{"formula": "Y2BiAs", "sg": "#141", "xc": "r2SCAN", "volume per atom [Å3/atom]": 28.2}
{"formula": "Nd2InGe2", "sg": "P4/mbm", "xc": "r2SCAN", "volume per atom [Å3/atom]": 24.8, "measured": "volume 24.30 Å³/atom (diffraction)"}
{"formula": "mercury(II) bromide iodide (HgIBr)", "sg": "#8", "xc": "r2SCAN+rVV10", "volume per atom [Å3/atom]": 35.8}
{"formula": "inverse spinel magnesium gallate", "sg": "#74", "xc": "r2SCAN", "volume per atom [Å3/atom]": 10.1}
{"formula": "ScNbRh2", "sg": "#225", "xc": "PBE", "volume per atom [Å3/atom]": 16.5}
{"formula": "KFeCl3", "sg": "#62", "xc": "r2SCAN+rVV10", "volume per atom [Å3/atom]": 22.9, "measured": "volume 23.71 Å³/atom (diffraction)"}
{"formula": "LuIr3", "sg": "P63/mmc", "xc": "PBE", "volume per atom [Å3/atom]": 16.4}
{"formula": "CaBe4CdAs4", "sg": "#164", "xc": "HSE06", "volume per atom [Å3/atom]": 17.2}
{"formula": "Mn2VCl6", "sg": "#162", "xc": "r2SCAN+U", "volume per atom [Å3/atom]": 21.8}
{"formula": "SrMgVN3", "sg": "#14", "xc": "r2SCAN", "volume per atom [Å3/atom]": 14.3}
{"formula": "beta-europium orthosilicate", "xc": "r2SCAN", "volume per atom [Å3/atom]": 13.8, "measured": "Eu2SiO4 (Pnma): volume 14.10 Å³/atom (diffraction)"}
{"formula": "Rb3TaTe4", "sg": "#114", "xc": "PBE", "volume per atom [Å3/atom]": 45.4}
{"formula": "BaMnCuP2", "sg": "#129", "xc": "r2SCAN", "volume per atom [Å3/atom]": 20.3}
{"formula": "O2H4SeBr2", "sg": "#1", "xc": "r2SCAN+D4", "volume per atom [Å3/atom]": 17.6}
{"formula": "CsBaBr3", "sg": "#63", "xc": "HSEsol", "volume per atom [Å3/atom]": 42.1}
{"formula": "Ca2MnTcO6", "sg": "#14", "xc": "r2SCAN", "volume per atom [Å3/atom]": 10.9}
{"formula": "Sc2Ni2In", "sg": "#65", "xc": "r2SCAN", "volume per atom [Å3/atom]": 17.4}
{"formula": "MnCr2SeS3", "sg": "Cm", "xc": "r2SCAN", "volume per atom [Å3/atom]": 18.6}
{"formula": "spinel mercury chromium sulfide", "xc": "r2SCAN", "volume per atom [Å3/atom]": 19.5}
{"formula": "Cr3TeBr7", "sg": "#156", "xc": "r2SCAN", "volume per atom [Å3/atom]": 28.4}
{"formula": "FeNi6Ga", "sg": "#225", "xc": "PBE", "volume per atom [Å3/atom]": 11.3}
{"formula": "mercuric sulfate (HgSO4)", "sg": "#31", "xc": "r2SCAN", "volume per atom [Å3/atom]": 12.8, "measured": "volume 12.59 Å³/atom (diffraction)"}
{"formula": "Mn3B10", "sg": "#12", "case": "NSP calculation", "xc": "r2SCAN", "volume per atom [Å3/atom]": 7.3}
{"formula": "PbPdF4", "sg": "#140", "xc": "r2SCAN+rVV10", "volume per atom [Å3/atom]": 15.4}
{"formula": "LaMn6SiO12", "sg": "#148", "xc": "r2SCAN", "volume per atom [Å3/atom]": 10.2}
{"formula": "Fe4O5(OH)3", "sg": "#1", "xc": "r2SCAN+rVV10", "volume per atom [Å3/atom]": 8.8}
{"formula": "FeNbF6", "sg": "#225", "xc": "PBE", "volume per atom [Å3/atom]": 16.6, "measured": "FeNbF6 (R-3): volume 14.92 Å³/atom (diffraction)"}
{"formula": "Li2ZnO2", "sg": "#122", "xc": "r2SCAN", "volume per atom [Å3/atom]": 10.3}
{"formula": "Lu3InSe6", "sg": "Pm", "xc": "r2SCAN+rVV10", "volume per atom [Å3/atom]": 24.3}
{"formula": "AlGeSiAs3", "sg": "#160", "case": "NSP calculation", "xc": "r2SCAN", "volume per atom [Å3/atom]": 22.4}
{"formula": "LiY5Sn3", "sg": "#193", "xc": "PBE", "volume per atom [Å3/atom]": 26.8}
{"formula": "RaBa2Cl6", "sg": "#164", "xc": "r2SCAN0", "volume per atom [Å3/atom]": 33.6}